Computed values

At the r2SCAN meta-GGA level, ZnCd₅Se₅Te (P3, #143) shows a mean atomic volume of 28.7 Å3/atom.
According to DFT (PBEsol), AISe (AgInSe₂) (P4₂/m, #84) ([100] axis strained uniaxially by +0.5%) has a mean atomic volume of 31.9 Å3/atom. In experiments on unstrained AgInSe2 (I-42d), the volume is 27.27 Å³/atom (diffraction).